## rhombohedral As1 Au3 K1 Na2 Sb1 in #160
DFT (PBEsol) results
compression modulus: 32 GPa

## 1T-PdSe2, -2% uniaxial strain along [0001]
DFT-LDA results
V/N: 18.5 A^3/atom
expt.: unstrained PdSe2 (Pbca): volume 21.20 Å³/atom (diffraction)

## tetragonal P1 Sc2 Se1 in #123
DFT (PBEsol) results
remark: without LO-TO splitting
highest Γ-point phonon frequency: 311 cm^-1

## trigonal Nb1 Rh9 Ta2 in #164
DFT (PBEsol) results
E_f: -0.60 eV per atom

## tetragonal Ge1 Si11 in #115
GFN1-xTB (tight binding) results
compression modulus: 83 GPa

## rhombohedral Li3 S3 Se1 V1 in #160
r2SCAN+SOC results
E_f: -1.24 eV per atom

## monoclinic Bi2 O4 Sr1 in #12
r2SCAN+D3(BJ) results
E_f: -1.89 eV per atom

## hexagonal Cd2 Mg3 Sr1 in #191
DFT (r2SCAN) results
ρ_ph(300 K) in the ab plane: 17.21 μΩ cm
phonon-limited electrical resistivity ρ_c at 300 K: 14.21 μΩ cm
electron-phonon coupling constant λ: 0.372
mean free path of electrons at 300 K: 9.942 nm

## tetragonal O4 Si1 Sn1 in #82, at 10 GPa
DSH results
calculated electronic band gap: 6.13 eV

## Au2ZnSnSeTe3 in Cm
DFT (PBEsol) results
ρ_calc: 7.317 g/cm3
mean nearest-neighbour (NN) spacing: 2.593 Å
a-axis lattice constant: 8.719 Å
cell length b: 8.753 Å
unit-cell parameter c: 7.562 Å
β (conventional cell): 125.1 degrees

## D019 Fe3Sn in #194, +2.4% biaxial strain in the (0001) plane
SCAN results
net magnetic moment μ: 1.99 μ_B/atom
expt.: unstrained Fe3Sn (P63/mmc): saturation moment per atom 1.7 μB (single crystal, 2 K, SQUID magnetometry)

## rhombohedral Al1 Ga1 N5 Y3 in #160
hybrid DFT (HSE06) results
remark: doubtful
hole conductivity effective mass (directional harmonic mean): 0.784 m_0